Computed values

Ca2RuH6 [Fm-3m] | r²SCAN | gap slope with pressure: 21.4 meV/GPa | computed gap slope with log volume: -1.31 eV | computed least direct gap slope with log volume: -1.33 eV | hydrostatic bulk modulus: 61.2 GPa
NdOCl [P4/nmm] | r²SCAN (remark: 4f levels left out) | gap slope with pressure: -50.1 meV/GPa | computed gap slope with log volume: 4.13 eV | computed least direct gap slope with log volume: 3.96 eV | hydrostatic bulk modulus: 82.5 GPa
iron antimonate (FeSbO4) [I-4m2] | r2SCAN+U | gap slope with pressure: 33.8 meV/GPa | computed gap slope with log volume: -5.50 eV | computed least direct gap slope with log volume: -5.58 eV | log moment slope with log volume: 0.10 | hydrostatic bulk modulus: 162 GPa
HfZrO4 [Cmmm] | r²SCAN | gap slope with pressure: 17.7 meV/GPa | computed gap slope with log volume: -3.83 eV | computed least direct gap slope with log volume: -3.75 eV | hydrostatic bulk modulus: 216 GPa
Ca2FeNb2O8 [C2/c] | r2SCAN+U | gap slope with pressure: -50.3 meV/GPa | computed gap slope with log volume: 5.17 eV | computed least direct gap slope with log volume: 5.25 eV | log moment slope with log volume: -0.02 | hydrostatic bulk modulus: 103 GPa
Ba2Sr3CaTe6 [C2/m] | r2SCAN+rVV10 | gap slope with pressure: -68.4 meV/GPa | computed gap slope with log volume: 2.43 eV | computed least direct gap slope with log volume: 2.24 eV | hydrostatic bulk modulus: 35.5 GPa
Cd4BeSe5 [I-4] | r2SCAN+rVV10 | gap slope with pressure: 47.2 meV/GPa | computed gap slope with log volume: -2.76 eV | computed least direct gap slope with log volume: -2.76 eV | hydrostatic bulk modulus: 58.5 GPa
Sb4(P2Se6)3 [P21/c] | r2SCAN+rVV10 | gap slope with pressure: -91.0 meV/GPa | computed gap slope with log volume: 1.95 eV | computed least direct gap slope with log volume: 2.25 eV | hydrostatic bulk modulus: 21.4 GPa
RbGdSe2 [R-3m] | r2SCAN+rVV10 | gap slope with pressure: -52.8 meV/GPa | computed gap slope with log volume: 2.13 eV | computed least direct gap slope with log volume: 1.68 eV | log moment slope with log volume: 0.01 | hydrostatic bulk modulus: 40.4 GPa
YInWO6 [P42nm] | r²SCAN | gap slope with pressure: 14.5 meV/GPa | computed gap slope with log volume: -2.63 eV | computed least direct gap slope with log volume: -2.63 eV | hydrostatic bulk modulus: 181 GPa
trigonal ferric phosphate | r2SCAN+U | gap slope with pressure: 11.9 meV/GPa | computed gap slope with log volume: -0.30 eV | computed least direct gap slope with log volume: -0.30 eV | log moment slope with log volume: 0.00 | hydrostatic bulk modulus: 25.2 GPa; vs lab value: bulk modulus = 24.2 GPa (high-pressure neutron powder diffraction)
BaSr2Cr2O8 [C2] | r2SCAN+U | gap slope with pressure: -5.7 meV/GPa | computed gap slope with log volume: 0.48 eV | computed least direct gap slope with log volume: 0.29 eV | log moment slope with log volume: 0.15 | hydrostatic bulk modulus: 84.9 GPa
AgIn5Se4S4 [P-42m] | r2SCAN+rVV10 | gap slope with pressure: 19.4 meV/GPa | computed gap slope with log volume: -0.65 eV | computed least direct gap slope with log volume: -0.25 eV | hydrostatic bulk modulus: 33.7 GPa
MgVO3 [Cmcm] | r2SCAN+U | gap slope with pressure: 4.1 meV/GPa | computed gap slope with log volume: -0.49 eV | computed least direct gap slope with log volume: -0.40 eV | log moment slope with log volume: 0.27 | hydrostatic bulk modulus: 120 GPa
K4NiAs2 [R-3m] | r2SCAN+rVV10 | gap slope with pressure: -6.2 meV/GPa | computed gap slope with log volume: 0.11 eV | computed least direct gap slope with log volume: 0.00 eV | log moment slope with log volume: 0.04 | hydrostatic bulk modulus: 18.3 GPa
Na2SrP4O12 [P4/nbm] | r²SCAN | gap slope with pressure: 56.0 meV/GPa | computed gap slope with log volume: -3.45 eV | computed least direct gap slope with log volume: -3.45 eV | hydrostatic bulk modulus: 61.6 GPa